PtSb₂ [P3̄m1, No. 164] was studied in PBEsol, where its heat of formation equals -0.35 eV atom⁻¹. In the lab, PtSb2 (Pa-3) shows a formation enthalpy of -161 kJ/mol, or -0.556 eV per atom (at 298 K, by direct synthesis calorimetry).

Within r2SCAN, elpasolite Cs₂NaLaCl₆ (remark: doubtful) is found to have a harmonic mean of the directional hole effective masses of 2.123 m₀.

Hf₂CN [P4/mmm, No. 123] (-2.4% biaxial strain in the (001) plane) was studied in revTPSS, where its cell volume per atom equals 11.4 Å^3/atom.

Within PBEsol, Ga₃Al₂P₄As [Cm, No. 8] (remark: doubtful) is found to have an electron band mass of 0.35 m₀.

Within PBEsol, LuF₃ [P3̄m1, No. 164] (+1.5% shear strain between [1-100] and [11-20]) is found to have a minimum optical phonon frequency ω_min at the Γ point (imaginary modes negative) of 126.0 cm-1, a one-third of the trace of the high-frequency dielectric tensor of 2.473 and a static refractive index n(0) averaged over directions of 1.572. When unstrained LuF3 (Pnma) is measured, the electronic permittivity is 2.529 (along a, 295 K, polarized infrared reflectance) and the refractive index is 1.525 (at 589 nm).

Within PET-OMat-S (machine-learned potential), Al3BP3Sb [P3m1] (remark: without LO-TO splitting) is found to have an ω_max(Γ) of 585 cm-1.

ordered In₀.₇₅Al₀.₂₅N [Cm, No. 8] (-1.5% biaxial strain in the (001) plane) was studied in PBEsol, where its harmonic mean of the directional hole effective masses equals 0.188 m₀, its E_strain equals 4.793 meV per atom and its average in-plane normal stress (+ tensile, − compressive) equals -3.616 GPa.

A free-standing 2D crystal of PtMoS₄ was studied in PBE, where its mean density of states in a window of roughly ±0.2 eV centred on EF equals 0.785 states/eV per atom.

Within r2SCAN+D3(BJ), CuI [P3m1, No. 156] (-2% biaxial strain in the (0001) plane) is found to have a calculated min. direct gap of 2.055 eV. Measurements on unstrained CuI (F-43m) find a band gap of 3.0 eV (approximate).

Within HSE06@PBE, Ba₂HfZrO₆ [Fm3̄m, No. 225] (at 6 GPa) is found to have a calculated min. direct gap of 5.207 eV.

Within r2SCAN, Nb₂O₅ [Pmmn, No. 59] is found to have a longest O–neighbour distance in the first coordination sphere of 2.206 Å.

MoRu₁₁ [R32, No. 155] (+1% uniaxial strain along [1-100]) was studied in GFN1-xTB (tight binding), where its cell volume per atom equals 14.6 Å^3/atom.

Re4S5Se3 [Pm] was studied in r2SCAN+rVV10 (remark: doubtful: it includes the strain energy of another functional's geometry), where its heat of formation equals -0.41 eV atom⁻¹.

Within r2SCAN, ScAlO₃ [R3c, No. 161] is found to have a calculated min. direct gap of 5.466 eV.

Within PBE, ordered MnS₀.₅Te₀.₅ [Pm, No. 6] (remark: doubtful: the gap is so narrow that the bands may be inverted) is found to have a harmonic mean of the directional hole effective masses of 0.523 m₀.

MgScAlO4 [R3m] (at 4 GPa) was studied in PBEsol, where its calculated Eg equals 4.39 eV.